[LDA] hexagonal tin dioxide (space group P6_222, #180): enthalpy of formation = -1.29 eV/atom; vs observed: SnO2 (P42/mnm): formation enthalpy -1.995 eV/atom (298 K)
[PBE+D3(BJ)] HfZr4S5Se5 (space group P3m1) (remark: doubtful: the gap is so narrow that the bands may be crossed or inverted): calculated minimum direct band gap = 0.693 eV
[GGA-PBEsol] trigonal MgCd2Te3 (space group P3m1, #156), -1% (0001) biaxial strain (remark: without LO-TO splitting): highest phonon wavenumber at q = 0 (without LO–TO splitting) = 260 cm⁻¹
[GGA-PBE] MgMnF4 (space group Cmmm), +2% uniaxial strain along [010]: unit cell dimension a = 6.850 Å, lattice constant b = 7.003 Å, unit-cell parameter c = 3.185 Å, crystallographic density D_x = 3.374 g/cm^3, mean nearest-neighbour distance = 2.048 Å, shortest bond length from Mg to its first coordination sphere = 2.012 Å
[GGA-PBE] rhombohedral Cd2AlNbS6 (space group R3, #146), -0.75% (11-20) biaxial strain (remark: doubtful): directionally averaged hole effective mass (harmonic mean) = 0.411 m_e
[GGA-PBE] trigonal Ge2SbGaTe5 (space group P3m1, #156), under biaxial strain of +1.6% in the (0001) plane, other dimensions fixed: calculated E_gap = 0.00 eV
[LDA] trigonal ordered ZnS0.5Se0.5 (space group P3m1, #156), -2.25% axial strain along [0001] at fixed cross-section: calculated E_gap = 1.49 eV
[EAM (force field)] Fe3Co2Pt7 (space group P-4m2): bulk modulus = 242 GPa
[SevenNet-0 (machine-learned potential)] CsCl-type lithium auride: mean atomic volume = 15.4 Å³/atom
[GGA-PBE] BaSnZr2O6 (space group Amm2): enthalpy of formation = -2.87 eV/atom
[revPBE+U] spinel calcium chromite, ferromagnetic configuration: net spin moment = 0.86 μB/atom
[r²SCAN] anatase TiO2 (space group I41/amd), +2% biaxial strain in the (001) plane: strain energy = 8.597 meV/atom, average in-plane normal stress (+ tensile, − compressive) = 6.088 GPa
[GGA-PBEsol] SmAsO4 (space group I41/a): enthalpy of formation = -2.25 eV/atom
[GGA-PBEsol] cubic ordered Mg0.75Zn0.25O (space group Pm-3m, #221): conduction-band effective mass = 0.27 m_e
[GGA-PBE] hexagonal indium phosphide (space group P-6m2, #187): mean atomic volume = 22.1 Å³/atom; vs observed: InP (F-43m): volume 25.27 Å³/atom (diffraction)
[GFN1-xTB (tight binding)] beta-silicon nitride, +2% axial strain along [0001] at fixed cross-section: calculated E_gap = 4.95 eV; vs observed: unstrained Si3N4 (amorphous): band gap 5.0 eV (298 K)
[LDA] tetragonal TiSn3O6 (space group P4/mmm, #123): mean atomic volume = 12.4 Å³/atom
[GGA-PBEsol] PdNiGe2 (space group P21/m): N(E) within ~0.2 eV of E_F = 0.330 states/eV per atom
[GGA-PBEsol] trigonal GeTi3O8 (space group P312, #149), uniaxial strain ε = -1.5% along [0001] (remark: doubtful): directionally averaged hole effective mass (harmonic mean) = 1.762 m_e
[GGA-PBE] tetragonal ordered Al0.5Ga0.5As (space group P-4m2, #115), -0.8% (001) biaxial strain: strain energy = 1.040 meV/atom, average in-plane normal stress (+ tensile, − compressive) = -0.882 GPa
[SCAN] orthorhombic hafnium germanate (space group Pmmn, #59): directionally averaged hole effective mass (harmonic mean) = 1.452 m_e
[GGA-PBE] ScB2N3 (space group Cm), +0.5% biaxial strain in the (001) plane: longest Sc bond length in the first coordination shell = 2.117 Å, out-of-plane strain normal to (001) = -0.233 %
[GGA-PBEsol] rhombohedral Li8HfO6 (space group R-3, #148), +3% (0001) biaxial strain: out-of-plane strain normal to (0001) = -1.731 %
[PET-OMAD-S (machine-learned potential)] hexagonal yttrium disilicide: elastic constant C44 = 46.67 GPa, ν_H = 0.392